formula	symmetry	case	method	remark	result	measured
InSr2Si	No. 5	-	r2SCAN+SOC	-	density of states within about 0.4 eV of the Fermi level 0.373 states/eV per atom	-
CoZr2Si2	No. 71	constrained to the Zr2PdSi2 lattice	hybrid DFT (HSE06)	-	calculated band gap 0.00 eV	-
Si4C3Ge	No. 121	+1% [110] uniaxial strain, lateral dimensions fixed	vdW-DF3-opt2	-	energy relative to the unstrained cell 1.291 meV/atom; uniaxial stress, positive in tension 3.429 GPa	-
Cd2SnNa2Te4	No. 12	-	DFT (r2SCAN)	-	formation energy -0.62 eV/atom	-
hexagonal HgO	-	-	BLYP+D3(BJ)	without LO-TO splitting	highest zone-center phonon 550 cm-1	-
VAg3Te4	No. 215	-	TM	-	calculated band gap 0.59 eV	-
WTaN2	No. 157	-	DFT-PBEsol	-	density 14.86 g/cm³; mean distance to the nearest neighbour 2.054 Å; lattice constant a 5.140 Å; lattice constant c 5.755 Å; mean distance from the W site to its first shell of neighbours 2.097 Å	-
CsClF6	R-3	-	hybrid DFT (HSE06)	-	calculated band gap 4.76 eV	-
W3Nb3Ge2Si	No. 189	-	DFT (r2SCAN)	-	density of states within about 0.2 eV of the Fermi level 0.331 states/eV per atom	-
Ca2S3O3	No. 5	-	DFT-PBEsol	-	hole mass (harmonic mean over directions) 0.793 m_e; highest zone-centre vibration of the computed cell 779.6 cm⁻¹	-
Cs2CaCdSb2	P-4m2	-	DFT (r2SCAN)	-	volume 39.8 Å³/atom	-
ordered MgS0.2Te0.8	No. 160	-	MACE-MPA-0 (machine-learned potential)	-	formation energy -0.97 eV/atom	-
Al3ZnSc2	No. 166	-	DFT-PBEsol	without LO-TO splitting	highest zone-center phonon 452 cm-1	-
NbTi2Te2	No. 139	-	r2SCAN+D3(BJ)	-	lowest optical phonon at the zone centre (negative if imaginary) 62.62 cm⁻¹	-
Sn8Cu2AuIn	No. 139	-	DFT (r2SCAN)	without LO-TO splitting	highest zone-center phonon 151 cm-1	-
GaRh3	No. 221	-	DFT (r2SCAN)	-	density of states within about 0.2 eV of the Fermi level 0.999 states/eV per atom; mean Fermi velocity 3.052 10⁵ m/s; Drude plasma energy (mean over directions) 5.143 eV; resistivity times mean free path, ρλ (mean over directions) 8.184 10⁻¹⁶ Ω m²	-
Nb3C2	No. 127	-	DFT-PBEsol	-	density of states within about 0.2 eV of the Fermi level 0.438 states/eV per atom; shear modulus (Hill average) 154.1 GPa; Young's modulus (Hill average) 390.2 GPa; elastic constant C11 487.8 GPa; elastic constant C12 185.0 GPa; elastic constant C13 174.0 GPa	-
WP4	No. 12	-	hybrid DFT (HSE06)	doubtful: it includes the strain energy of another functional's geometry	formation energy -0.22 eV/atom	-
VRuCuZn	F-43m	-	optB88-vdW	-	magnetic moment 0.17 μB/atom	-
ScAgO2	P63/mmc	-0.5% biaxial strain in the (0001) plane	hybrid DFT (HSE06)	-	calculated smallest direct gap 3.793 eV	-
CuPt3	No. 139	-	MACE-MPA-0 (machine-learned potential)	-	volume 14.7 Å³/atom	-
Ti2GaSn	I-4m2	-	PET-OMat-S (machine-learned potential)	without LO-TO splitting	highest zone-center phonon 272 cm-1	-
BiAl4InSb4	No. 8	-	DFT (LDA)	doubtful: it includes the strain energy of another functional's geometry	formation energy -0.09 eV/atom	-
Hg2Ca2SiGe	No. 187	-	hybrid DFT (HSE06)	-	volume 24.1 Å³/atom	-
ordered Hf0.5Ti0.5Au	No. 99	biaxially strained by -1.5% in the (001) plane	HSE12	-	density of states within about 0.2 eV of the Fermi level 0.344 states/eV per atom; mean Fermi velocity 6.337 10⁵ m/s; energy relative to the unstrained cell 5.614 meV/atom; mean in-plane stress, positive in tension -3.331 GPa	-
CsCu3S2	P-3m1	-	DFT (r2SCAN)	-	density 3.931 g/cm³; mean distance to the nearest neighbour 2.395 Å; lattice constant a 5.315 Å; mean distance from the S site to its 3 nearest neighbours 2.160 Å	-
CuTiY	No. 129	constrained to the YScCu lattice	hybrid DFT (HSE06)	-	magnetic moment 0.18 μB/atom	-
α-AuO2F6	-	at 1 GPa	r2SCAN+rVV10	-	volume 12.2 Å³/atom	AuO2F6 (P-1) at ambient pressure: volume = 13.27 Å³/atom (diffraction)
zinc-blende AlN	-	biaxially strained by +1.5% in the (001) plane	mBEEF	-	energy relative to the unstrained cell 4.152 meV/atom; mean in-plane stress, positive in tension 4.385 GPa	-
InZn2Pt	No. 119	-	DFT (r2SCAN)	-	volume 15.9 Å³/atom	-
ordered InAs0.2Sb0.8	No. 119	-	DFT (r2SCAN)	-	volume 33.8 Å³/atom	-
GaAlP2	R3m	at 4.5 GPa	DFT (r2SCAN)	-	lattice constant a 3.804 Å; lattice constant c 18.63 Å; density 3.385 g/cm³; mean distance to the nearest neighbour 2.329 Å; shortest distance from Al to its first shell of neighbours 2.328 Å; longest distance from Al to its first shell of neighbours 2.331 Å	-